Calculated properties

DFT-r2SCAN gives beta-tin (+1.5% strain along [100], no Poisson relaxation) (remark: without LO-TO splitting) a highest optical phonon frequency at Γ of 120 cm-1. Experiment gives unstrained Sn (beta-Sn, body-centred tetragonal, I41/amd) a highest zone-centre phonon of 125.1 cm⁻¹ (300 K, Raman scattering).
DFT-r2SCAN predicts that Ag1 Ge1 In1 Se4 [#82] (remark: without LO-TO splitting) has a highest optical phonon frequency at Γ of 273 cm-1.
DFT-r2SCAN gives Al4 Ni1 Si1 [#123] (at the lattice parameters of PtAl4Si) (remark: doubtful; without LO-TO splitting) a highest optical phonon frequency at Γ of 353 cm-1.
DFT-PBEsol predicts that Ba1 S1 Sr1 Te1 [#160] (remark: without LO-TO splitting) has a highest optical phonon frequency at Γ of 179 cm-1.
DFT-PBEsol predicts that CuBSSe [Cc] (remark: without LO-TO splitting) has a highest optical phonon frequency at Γ of 639 cm-1.
DFT-r2SCAN gives xenotime-type gadolinium orthoarsenate (remark: without LO-TO splitting) a highest optical phonon frequency at Γ of 877 cm-1. Measurements on it find a highest zone-centre phonon of 887 cm⁻¹ (polarised Raman).
MACE-MPA-0 (machine-learned potential) predicts that In1 O7 Sb1 Y2 [#40] (remark: without LO-TO splitting) has a highest optical phonon frequency at Γ of 785 cm-1.
DFT-PBEsol predicts that magnesium peroxide [#63] (remark: without LO-TO splitting) has a highest optical phonon frequency at Γ of 897 cm-1.
DFT-HSE06 predicts that Ga1 In1 N4 Zn1 Zr1 [#6] (remark: without LO-TO splitting) has a highest optical phonon frequency at Γ of 725 cm-1.
DFT-PBEsol gives orthorhombic silver aluminum oxide (ε_[001] = +1.5%, uniaxial) (remark: without LO-TO splitting) a highest optical phonon frequency at Γ of 834 cm-1. Experiment gives unstrained AgAlO2 (3-layer polytype, R-3m) a highest zone-centre phonon of 711 cm⁻¹ (powder, Raman).
DFT-PBEsol predicts that Cs2 Pt1 S2 [#71] (remark: without LO-TO splitting) has a highest optical phonon frequency at Γ of 346 cm-1.
DFT-PBEsol gives C2 Si1 Ta2 W1 [#107] (remark: without LO-TO splitting) a highest optical phonon frequency at Γ of 684 cm-1.
DFT-PBEsol gives CrPt2Ni2 [C2/m] (on the lattice of WPt2Ni2) (remark: without LO-TO splitting) a highest optical phonon frequency at Γ of 215 cm-1.
B3LYP+SOC gives Cl6 Na2 Pb1 Sn1 [#146] (remark: without LO-TO splitting) a highest optical phonon frequency at Γ of 236 cm-1.
DFT-r2SCAN gives K2 S4 Sn1 Sr1 [#121] (under biaxial strain of -4.5% in the (001) plane) (remark: without LO-TO splitting) a highest optical phonon frequency at Γ of 337 cm-1.
PET-MAD-S 1.6 (machine-learned potential) predicts that V2MoN3 [R32] (on the lattice of Ta2MoN3) (remark: without LO-TO splitting) has a highest optical phonon frequency at Γ of 517 cm-1.